{"compound": "SrCaMg4Si2Sn2", "space_group": "Amm2, #38", "system": "lattice parameters set to SrCaMg4Ga2Sn2 values", "method": "DFT (LDA)", "average DOS within approximately ±0.2 eV of the Fermi level [states/eV per atom]": 0.397}
{"compound": "Mg5S4Te", "space_group": "I-4m2, #119", "system": "ε_biax = +2% in the (001) plane, all other strains zero", "method": "SG4", "remark": "without LO-TO splitting", "highest optical phonon frequency at Γ [cm⁻¹]": 361}
{"compound": "Zn2Cd2S3Se", "space_group": "P3m1, #156", "method": "DFT (LDA)", "ΔE_f [eV/atom]": -0.74}
{"compound": "IrTaHf2O8", "space_group": "Cmm2, #35", "method": "DFT-PBEsol", "remark": "doubtful", "electron effective mass m* [m_0]": 0.61}
{"compound": "ZnBeSe2", "space_group": "Pmn21, #31", "method": "DFT-r2SCAN", "cell volume per atom [A^3/atom]": 19.8}
{"compound": "Pd5Pt", "space_group": "P-6m2, #187", "method": "DFT-PBEsol", "remark": "doubtful", "electron-phonon interaction constant lambda": 0.636}
{"compound": "Cd3Zn2SSe4", "space_group": "Imm2, #44", "method": "DFT-HSE06", "computed minimum direct band gap [eV]": 1.872}
{"compound": "NbTi", "space_group": "Fd-3m, #227", "method": "PET-OMAD-S (machine-learned potential)", "ΔE_f [eV/atom]": 0.04}
{"compound": "AlGaInSb3", "space_group": "Cm, #8", "method": "DFT-HSE06", "computed minimum direct band gap [eV]": 0.951}
{"compound": "TlK2AsBr6", "space_group": "R3, #146", "method": "DFT-r2SCAN", "directionally averaged hole effective mass (harmonic mean) [m_0]": 0.291}
{"compound": "Cr4HfTi", "space_group": "F-43m, #216", "method": "DFT-HSE06", "remark": "without LO-TO splitting", "highest optical phonon frequency at Γ [cm⁻¹]": 369}
{"compound": "Ni6Ge2Si", "space_group": "P-62m, #189", "system": "-1% biaxial strain parallel to (0001)", "method": "DFT-PBEsol", "electrical resistivity at 300 K [μΩ-cm]": 19.0}
{"compound": "HfSe3", "space_group": "P21/m, #11", "method": "HSE06+D3(BJ)", "computed band gap [eV]": 0.67, "measured": "optical gap = 1.02 eV (ZrSe3 type, diffuse reflectance spectroscopy)"}
{"compound": "SrCuF4", "space_group": "I4/mcm", "method": "DFT (LDA)", "remark": "doubtful: it includes the strain energy of another functional's geometry", "ΔE_f [eV/atom]": -2.93}
{"compound": "TiZnLu2O6", "space_group": "R-3, #148", "method": "DFT (LDA)", "ΔE_f [eV/atom]": -3.28}
{"compound": "W3Mo3Nb2Ta4", "space_group": "I4/mmm, #139", "method": "DFT-HSE06", "average DOS within approximately ±0.4 eV of the Fermi level [states/eV per atom]": 0.638, "mixing energy relative to Ta2NbMo3 and Ta2NbW3 in the P4/mmm structure [meV per atom]": 3.041}
{"compound": "Al3Ir2Rh", "space_group": "P4/mmm, #123", "method": "vdW-DF-C09", "ΔE_f [eV/atom]": -0.98}
{"compound": "Zn2Hg2MgSe5", "space_group": "I-4m2, #119", "method": "DFT-r2SCAN", "electron effective mass m* [m_0]": 0.09}
{"compound": "Hf2NbN2", "space_group": "R3m", "method": "DFT-PBEsol", "phonon resistivity ρ_ph perpendicular to c at room temperature [μΩ-cm]": 70.05, "c-axis electron-phonon resistivity at room temperature [μΩ-cm]": 77.03, "electron-phonon interaction constant lambda": 0.506, "mean free path l_e of conduction electrons at room temperature [nm]": 3.732}
{"compound": "MgCu4Sn", "space_group": "F-43m", "method": "HISS+SOC", "computed band gap [eV]": 0.00}
{"compound": "TlKSi", "space_group": "P-6m2, #187", "method": "PBEsol+D3(BJ)", "cell volume per atom [A^3/atom]": 29.5}
{"compound": "Ca2HfZrSb3P", "space_group": "Pm", "method": "DFT-HSE06", "ΔE_f [eV/atom]": -1.00}
{"compound": "CsRbKNaS2", "space_group": "Pmm2", "method": "DFT-HSE06", "remark": "doubtful: it includes the strain energy of another functional's geometry", "mixing energy relative to CsRbNa2S2 and CsRbK2S2 in the P4mm structure [meV per atom]": 30.39}
{"compound": "MoN", "space_group": "P63/mmc, #194", "method": "rMS-RPBEl", "cell volume per atom [A^3/atom]": 10.0, "measured": "MoN (P63mc): volume = 10.01 Å³/atom (diffraction)"}
{"compound": "Mg6GeO8", "space_group": "Fm-3m, #225", "method": "DFT-r2SCAN", "lowest optical phonon frequency at Γ (imaginary shown as negative) [cm⁻¹]": 212.6, "isotropic average of the lattice thermal conductivity tensor at room temperature [W/m-K]": 15.84, "average κ_L at room temperature (isotopically pure) [W/m-K]": 16.33}
{"compound": "VFeAg2S4", "space_group": "Amm2, #38", "method": "DFT-HSE06", "remark": "not the ground state", "ΔE_f [eV/atom]": -0.63}
{"compound": "Tl2Ga2S3Te", "space_group": "P3m1", "system": "at 2 GPa", "method": "rVV10", "remark": "without LO-TO splitting", "highest optical phonon frequency at Γ [cm⁻¹]": 265}
{"compound": "ThCa2S4", "space_group": "Cmmm, #65", "system": "-1.5% uniaxial strain parallel to [001]", "method": "MS-PBEl", "energy difference ΔE with respect to the unstrained lattice [meV per atom]": 1.893, "applied uniaxial stress (σ > 0 for tension) [GPa]": -1.377}
{"compound": "zinc blende BeSe", "system": "+3% biaxial strain parallel to (001)", "method": "DD-r²SCANH", "computed band gap [eV]": 3.67, "measured": "unstrained BeSe (F-43m): band gap = 4.0 eV"}
{"compound": "Al3Ga3P2Sb4", "space_group": "P3m1, #156", "method": "DFT-PBEsol", "lowest optical phonon frequency at Γ (imaginary shown as negative) [cm⁻¹]": 30.19}
{"compound": "AlRhRu", "space_group": "Cmcm, #63", "method": "DFT-HSE06", "remark": "without LO-TO splitting", "highest optical phonon frequency at Γ [cm⁻¹]": 358}
{"compound": "K2TeBr4I2", "space_group": "I4/m, #87", "method": "DFT-HSE06", "Θ_D (elastic) [K]": 101.6}